Computed values

- Nb2Pt (space group I4/mcm): PET-MAD-S 1.6 (machine-learned potential) (remark: without LO-TO splitting) top optical phonon 264 cm-1
- hcp Ru (space group P63/mmc): GGA-PBEsol (remark: without LO-TO splitting) top optical phonon 266 cm-1
- YCd2 (space group P6/mmm): DFT-LDA (remark: without LO-TO splitting) top optical phonon 168 cm-1
- ordered Ta0.5Nb0.5WMo4 (space group P-1): GGA-PBEsol (remark: without LO-TO splitting) top optical phonon 275 cm-1
- In4GeSb2Te (space group I-42m): GGA-PBEsol (remark: without LO-TO splitting) top optical phonon 224 cm-1
- TaFeNiAl (space group F-43m), using the TaFeIrAl cell parameters: HSE (remark: without LO-TO splitting) top optical phonon 276 cm-1
- ScTlSnBr6 (space group P312), +0.75% [1-100] uniaxial strain: r²SCAN (remark: without LO-TO splitting) top optical phonon 227 cm-1
- gray tin (Sn): r²SCAN (remark: without LO-TO splitting) top optical phonon 189 cm-1; vs expt.: Sn (diamond cubic (alpha-Sn), Fd-3m): highest zone-centre phonon 198 cm⁻¹ (film, 300 K, Raman spectroscopy)
- TiNbZn2 (space group P4/mmm): HSE (remark: without LO-TO splitting) top optical phonon 286 cm-1
- Zn3CdS4 (space group Amm2): SevenNet-l3i5 (machine-learned potential) (remark: without LO-TO splitting) top optical phonon 315 cm-1
- TaVGa (space group Imma), +0.5% biaxial strain in the (100) plane: r²SCAN (remark: without LO-TO splitting) top optical phonon 400 cm-1
- Ca2C3 (space group C2/m): GGA-PBEsol (remark: without LO-TO splitting) top optical phonon 1669 cm-1